[DFT-r2SCAN] ErFe3N4 (Pnma): volume = 12.4 Å³/atom
[r2SCAN+rVV10] Cr2SnBi4 (P-3m1): volume = 27.7 Å³/atom
[r2SCAN+rVV10] TbInSiO5 (P-1): volume = 12.3 Å³/atom
[DFT-r2SCAN] Ag2Ir2O5 (C2/m): volume = 11.9 Å³/atom
[r2SCAN+U] SrCu2O3 (I41/amd): volume = 13.4 Å³/atom
[DFT-r2SCAN] Na7AgPd4Te8 (Pmn21): volume = 26.8 Å³/atom
[DFT-r2SCAN] Tm5ZrMnCo9Si2 (P3m1): volume = 14.7 Å³/atom
[DFT-r2SCAN] CdGaAlSnP4 (I-4): volume = 22.7 Å³/atom
[DFT-r2SCAN] Mg3B2N4 (P-6): volume = 11.0 Å³/atom
[DFT-r2SCAN] MoReOs8 (Amm2): volume = 14.2 Å³/atom
[DFT-r2SCAN] Ra2Ag3Au6 (R-3c), no spin: volume = 23.8 Å³/atom
[DFT-r2SCAN] SrSc2O2 (I4/mmm): volume = 20.4 Å³/atom
[r2SCAN+rVV10] Sc2Te3 (C2/m): volume = 29.7 Å³/atom [expt.: Sc2Te3 (Fddd): volume 29.41 Å³/atom (298 K, diffraction)]
[r2SCAN+U] Mn2VWO6 (P1): volume = 11.0 Å³/atom
[DFT-r2SCAN] Ti2Nb3C (P-1): volume = 15.6 Å³/atom
[DFT-r2SCAN] CuMgOF2 (P2/m): volume = 10.7 Å³/atom
[r2SCAN+rVV10] CoZnPF (Pnma): volume = 12.8 Å³/atom
[DFT-r2SCAN] Ag2PdAl (Pmma): volume = 15.8 Å³/atom
[DFT-r2SCAN] MgGaAlO4 (P4122): volume = 9.6 Å³/atom
[DFT-r2SCAN] V2GeN (P63/mmc): volume = 11.9 Å³/atom
[DFT-r2SCAN] GaSi2 (R-3m): volume = 20.1 Å³/atom
[DFT-PBEsol] TiTa2Fe4IrSn3 (I-4m2): volume = 15.4 Å³/atom
[DFT-r2SCAN] Ba2FeN2 (C2/m): volume = 21.2 Å³/atom
[r2SCAN+rVV10] Ta2Se5 (Pmmn): volume = 23.9 Å³/atom
[DFT-r2SCAN] FePd3Si2 (P21/m): volume = 13.6 Å³/atom
[r2SCAN+U] Mn2TiWO6 (P1): volume = 11.3 Å³/atom
[DFT-r2SCAN] Ni2WAl (P-1): volume = 12.5 Å³/atom
[DFT-r2SCAN] MoFe3Al8 (P4/mmm): volume = 13.4 Å³/atom
[r2SCAN+U] manganous ferrite (MnFe2O4) (R-3): volume = 14.2 Å³/atom [expt.: MnFe2O4 (Fd-3m): volume 10.96 Å³/atom (diffraction)]
[r2SCAN+U] Pr2Co2O7 (Fd-3m): volume = 12.0 Å³/atom
[DFT-r2SCAN] Sr2VO4F (Pc): volume = 15.5 Å³/atom
[DFT-r2SCAN] iron monoselenide (FeSe) (P42/mnm): volume = 22.0 Å³/atom [expt.: FeSe (P4/nmm): volume 19.68 Å³/atom (293 K, diffraction)]